Crystal & Symmetry & System & Theory & Theoretical energy band gap [eV] & experimental value \\
\hline
InGeTe$_{3}$ & R$\bar{3}$, #148 & -3% (0001) biaxial strain & r2SCAN & 0.63 & - \\
Sn$_{4}$Ge$_{10}$SiC & P1, #1 & -0.75% (001) biaxial strain & MS2 & 0.00 & - \\
Hf2Co2Au & P4/mbm & - & HSE06 & 0.00 & - \\
RhCu$_{2}$Al$_{4}$ & Cmmm, #65 & - & AM05 & 0.00 & - \\
YSc$_{2}$InN$_{4}$ & Cm, #8 & - & r2SCAN & 1.37 & - \\
Cs3Na3Bi2 & P3m1 & - & PBE0 & 0.78 & - \\
Ruddlesden-Popper Sr2TiO4 & I4/mmm & - & GW (G0W0 from PBEsol) & 3.93 & band gap 3.25 eV (powder, photoelectrochemical photocurrent spectrum) \\
Li5SbO4 & C2/m & - & PBEsol & 0.00 & - \\
SnCdSe2 & P3m1 & on the lattice of PbCdSe2 & evGW0@r2SCAN & 1.11 & - \\
Cu$_{2}$CdGeSe$_{2}$Te$_{2}$ & C2, #5 & -2.4% (010) biaxial strain & HSE06 & 0.81 & - \\
Tl2Ni3Se4 & Fmmm & +1.2% shear strain between [010] and [100] & HSE12 & 1.24 & - \\
C$_{4}$HN$_{5}$ & P2$_{1}$/c, #14 & +1% axial strain in the [100] direction & GW (G0W0 from PBEsol) & 6.63 & - \\
ordered Ta$_{0.625}$Nb$_{0.375}$ & P4/mmm, #123 & (001)-plane biaxial strain: +1.5%, cell clamped out of plane & SOGGA & 0.00 & - \\
Ni$_{2}$FeGaN & P4/mmm, #123 & - & PBEsol+DMFT & 0.00 & - \\
Pb5S2SeTe2 & I4mm & - & PBEsol & 0.39 & - \\
carbon disulfide (CS$_{2}$) & P6$_{3}$/mmc, #194 & - & HSE12s & 0.00 & - \\
Fe3Au8 & C2/m & on the lattice of Fe3Pd8 & HSE06 & 0.00 & - \\
ordered LaTa$_{0.5}$Nb$_{0.5}$O$_{4}$ & C2, #5 & -0.75% (100) biaxial strain & vdW-DF-C09 & 3.62 & - \\
P4Ta2O11 & P-1 & - & r2SCAN & 2.57 & - \\
Au6BBi2 & Fm-3m & - & HSE06 & 0.00 & - \\
C2H9N4O4As & Cc & - & RS-DDH & 8.38 & - \\
Ga8Bi4As3Sb & P3m1 & - & HSE06 & 0.00 & - \\
V$_{3}$Co$_{2}$Pt & P4/mmm, #123 & - & PBEsol & 0.00 & - \\
Mo$_{3}$S$_{4}$Se$_{2}$ & Cm, #8 & under 6 GPa pressure & GFN1-xTB (tight binding) & 1.17 & - \\